Simulation summary

Compound	Space group	Case	Theory	Remark	Result	experiment
GaAlNP	P3m1	-	DFT (PBEsol)	-	shear modulus (VRH average) 61.64 GPa; aggregate Young's modulus Y (VRH) 157.6 GPa; second-order elastic constant C11 202.6 GPa; second-order elastic constant C12 82.27 GPa; second-order elastic constant C13 61.57 GPa; second-order elastic constant C33 253.3 GPa	-
SrPbHfTiO6	Pmmm	-	DFT (PBEsol)	-	hole conductivity effective mass (directional harmonic mean) 0.498 m₀	-
Sr	Im-3m	-	DFT-LDA	-	mean atomic volume 48 Å³ per atom	Sr (Fm-3m): volume 56.32 Å³/atom (diffraction)
Ti4Co7Ge6	Im-3m	-	PW91	doubtful	density of electronic states g(E) within roughly 0.4 eV on either side of the Fermi level 0.631 states/eV per atom	-
SnAs2Se2Te2	-	two-dimensional crystal, in the unit cell of SnSb2Se2Te2	DFT (r2SCAN)	doubtful	work function Φ 5.0 eV	-
TiTaN	Cmmm	-	WC+SOC	-	density of electronic states g(E) within roughly 0.2 eV on either side of the Fermi level 0.563 states/eV per atom	-
zinc blende ZnSe	-	+2% isotropic strain within the (111) plane	WC	-	ΔE vs. the undeformed cell 5.841 meV per atom	-
cubic perovskite CaTiO3	-	-	MS2	-	mean atomic volume 12 Å³ per atom	CaTiO3 (Pnma): volume 11.18 Å³/atom (298 K, diffraction)